the tetragonal lithium indium oxide(001) surface (film thickness 4.8 Å) was studied in HSE06@PBE, where its ionization potential (IP) equals 6.53 eV. The (11-20) face of MgSnN₂ (magnesium tin nitride) in R3m (film thickness 5.1 Å) was studied in LDA, where its ionization potential (IP) equals 5.15 eV. the SnSeS(110) surface in Imma (film thickness 8.1 Å) was studied in LDA, where its ionization potential (IP) equals 5.98 eV. Within PBE0@PBE, the ZnMgSe₂(11-20) surface in P3m1 (film thickness 6.1 Å) is found to have an ionization potential (IP) of 7.02 eV. Within r2SCAN, the Si₂CGe(110) surface in Pmc2₁ (film thickness 15.1 Å) is found to have an ionization potential (IP) of 5.10 eV. the Zn₅MgO₆(100) surface in C2 (film thickness 14.5 Å) was studied in PBE+D3(BJ), where its ionization potential (IP) equals 6.11 eV. the chalcopyrite silver gallium sulfide(110) surface in I-42d (film thickness 6.0 Å) was studied in HSE06@PBE, where its ionization potential (IP) equals 6.79 eV. the Zn₄S₃Se(010) surface in Cm (film thickness 3.8 Å) was studied in PBE0@PBE, where its ionization potential (IP) equals 7.40 eV. the beta-yttrium disilicate(110) surface (film thickness 5.4 Å) was studied in PBEsol, where its ionization potential (IP) equals 6.20 eV. The (110) face of orthorhombic tridymite (silica) in C222₁ (film thickness 4.4 Å) was studied in PBEsol, where its ionization potential (IP) equals 8.38 eV. In the lab, SiO2 (amorphous) shows an ionisation energy of 9.4 eV. The (010) surface of InGa2Al3As6 in Cm (18.3 Å film) was studied in PBEsol, where its ionization potential (IP) equals 5.14 eV. Within PBE, the (100) surface of In5P2As2Sb in Imm2 (8.7 Å film) is found to have an ionization potential (IP) of 4.94 eV. Within RPBE, a sheet of MoWTe₄ in Cm (layer count 2) (remark: doubtful) is found to have an ionization potential (IP) of 4.61 eV. the M'-type yttrium tantalate(010) surface (film thickness 10.8 Å) was studied in PBEsol, where its ionization potential (IP) equals 7.62 eV. Within vdW-DF-cx, the Zn₄CdMgO₆(010) surface in Cm (film thickness 5.0 Å) is found to have an ionization potential (IP) of 6.38 eV. the CdMgTe₂(11-20) surface in R3m (film thickness 7.0 Å) was studied in PBE+D3, where its ionization potential (IP) equals 5.49 eV. Within PBEsol, the (001) face of CdSnO₃ (cadmium metastannate) in C2/m (film thickness 14.1 Å) is found to have an ionization potential (IP) of 6.97 eV. Within PBE, the rocksalt magnesium selenide(110) surface (film thickness 9.7 Å) is found to have an ionization potential (IP) of 4.82 eV. The (010) surface of BiSb3Se2Te4 in Cm (8.4 Å film) was studied in r2SCAN+D4, where its ionization potential (IP) equals 5.02 eV. the Zn₂MgTe₃(100) surface in Imm2 (film thickness 8.7 Å) was studied in HSE06@PBE, where its ionization potential (IP) equals 5.89 eV. Within revPBE, the (11-20) surface of Ga2PAs in P3m1 (3.9 Å film) is found to have an ionization potential (IP) of 5.44 eV. Within PBEsol, the (0001) surface of α-quartz GeO2 in P3221 (5.7 Å film) is found to have an ionization potential (IP) of 8.13 eV. A sheet of 2H beta-gallium selenide (layer count 3) was studied in PBE+D3(BJ), where its ionization potential (IP) equals 5.33 eV. As measured, GaSe (P-6m2) has an ionisation energy of 5.4 eV (ultraviolet photoemission in ultrahigh vacuum). the thortveitite-type indium germanate(110) surface (film thickness 5.3 Å) was studied in PBE, where its ionization potential (IP) equals 7.41 eV. Within PBE+D3, the chalcopyrite copper gallium diselenide(110) surface (film thickness 8.1 Å) is found to have an ionization potential (IP) of 5.00 eV. the wurtzite H₄NF(10-10) surface (film thickness 11.3 Å) was studied in PW91, where its ionization potential (IP) equals 6.80 eV. Within LDA, the AlScIn₂As₄(11-20) surface in P3m1 (film thickness 8.4 Å) is found to have an ionization potential (IP) of 5.27 eV. Within WC, the AlIn₂As₃(010) surface in Imm2 (film thickness 18.9 Å) is found to have an ionization potential (IP) of 4.91 eV. Within PBE, a sheet of MoSeS (remark: doubtful) is found to have an ionization potential (IP) of 5.70 eV. A sheet of 1T-tin disulfide (layer count 2) was studied in r2SCAN, where its ionization potential (IP) equals 7.08 eV. Measurements on SnS2 (P-3m1) find an ionisation energy of 6.44 eV (single crystal, 300 K, slight surface contamination, possible band bending, XPS). Within PBE, the α-gallium oxide(0001) surface (film thickness 6.8 Å) is found to have an ionization potential (IP) of 7.07 eV. Within HSE06@PBE, the Sr₂Cl₂BrI(11-20) surface in R3m (film thickness 9.6 Å) is found to have an ionization potential (IP) of 7.29 eV.